As measured, unstrained Cu2O (cuprite, Pn-3m) has a highest zone-centre phonon of 605 cm⁻¹ (single crystal, infrared reflectance with Kramers-Kronig transformation). With rigid-ion Morse (force field), we obtain for cuprite (copper(I) oxide) (+1.2% equibiaxial strain in (111)) (remark: without LO-TO splitting) a highest optical phonon frequency at Γ of 690 cm^-1.